## RhCuAg7 intermetallic in Imm2, #44
r2SCAN results
mean atomic volume: 16.2 Å3/atom

## PtNiAl3 intermetallic in P3m1, #156
r2SCAN results
mean atomic volume: 14.8 Å3/atom

## barium oxide (Ba2O) in P4/nmm, #129
PET-MAD-S 1.6 (machine-learned potential) results
mean atomic volume: 41.6 Å3/atom

## AuAgB2O4 in C2, #5
rev-vdW-DF2 results
mean atomic volume: 12.8 Å3/atom

## nickel indium telluride (NiIn2Te4) in C2, #5
PBEsol results
mean atomic volume: 30.2 Å3/atom

## CoCu7Pd in Imm2
EAM (force field) results
mean atomic volume: 12.1 Å3/atom

## Ba4Te3Se in Im-3m
MS-PBEl results
mean atomic volume: 37.3 Å3/atom

## ordered Ga0.25Al0.75P0.5Sb0.5 in Cm, #8
SevenNet-l3i5+D3(BJ) (machine-learned potential) results
mean atomic volume: 24.3 Å3/atom

## V3Ru2Fe2 intermetallic in R-3m, #166
PBEsol results
mean atomic volume: 12.3 Å3/atom

## LaPtPd4 intermetallic in Cmmm, #65
r2SCAN+rVV10 results
mean atomic volume: 18.2 Å3/atom

## HgPbSnO2Cl2 in Cm, #8
MS1 results
mean atomic volume: 22.7 Å3/atom

## ZrNbFeCo3 intermetallic in R3m, #160
PET-OMat-S (machine-learned potential) results
mean atomic volume: 13.4 Å3/atom

## LaNiGe2 in Pnma
PBEsol results
mean atomic volume: 19.0 Å3/atom

## strontium lanthanum tin oxide (SrLa2SnO6) in P21/c, #14
PBEsol results
mean atomic volume: 15.4 Å3/atom

## Sr8TeSe3H8 in C2/m
PET-OMat-S (machine-learned potential) results
mean atomic volume: 21.1 Å3/atom

## VCo2Ni3 intermetallic in Cm, #8
PBEsol results
remark: doubtful
mean atomic volume: 10.6 Å3/atom

## ordered Ga2S2Te0.25Se0.75 in Pmm2, #25
r2SCAN results
mean atomic volume: 25.2 Å3/atom

## LaSO in Cmce
r2SCAN results
mean atomic volume: 19.5 Å3/atom
measured: volume 19.43 Å³/atom (diffraction)

## vanadium selenide (V2Se3) in P21/m, #11
PET-OMat-S (machine-learned potential) results
mean atomic volume: 18.7 Å3/atom

## cesium tin bromide (CsSnBr3) in P4/mbm, #127
PBEsol results
mean atomic volume: 37.8 Å3/atom

## titanium germanide (Ti3Ge) in Cmcm, #63
HSE06 results
mean atomic volume: 15.9 Å3/atom

## Ta2W3 intermetallic in R-3m, #166
PET-OMat-S (machine-learned potential) results
mean atomic volume: 16.9 Å3/atom

## Cu4Ag4Al intermetallic in Cm, #8
PET-OMat-S (machine-learned potential) results
mean atomic volume: 14.8 Å3/atom

## tin platinum oxide (SnPt2O6) in C2/m, #12
LDA results
mean atomic volume: 11.6 Å3/atom